Simulation summary

crystal, symmetry, case, functional, result, experiment
SrCo3O4, P4/mmm, -, MACE-MPA-0 (machine-learned potential), lowest zone-center optical phonon frequency (negative if imaginary) -44.26 cm⁻¹, -
C15 ScNi2, -, external pressure of 5 GPa, GGA-PBEsol, volume 12.8 Å3/atom, ScNi2 (Fd-3m) at ambient pressure: volume = 13.72 Å³/atom (diffraction)
CoPt2Zn, P4mm, -, PBEsol+DMFT, largest paramagnetic-state d-shell local moment at long times 1.229 μB; largest instantaneous d-shell moment m_inst 1.692 μB; quasi-particle mass in units of the bare band mass 3.158, -
Ru5CoAl6, Cmmm, -, vdW-DF3-opt1, "near-Fermi-level density of states (DOS, window half-width ≈ 0.4 eV) 0.727 states/eV per atom", -